## PtO2 [Pa-3]
DFT-HSE06 results
theoretical band gap Eg: 1.20 eV
observed: PtO2 (P-3m1): band gap 1.8 eV (nanostructure, quoted from Jin et al.)

## MgCu2Se2, (11-20)-oriented film, about 8 Å thick (on the ordered crystal's own axes), with S for the outermost Se
DFT-HSE06 results
theoretical band gap Eg: 1.96 eV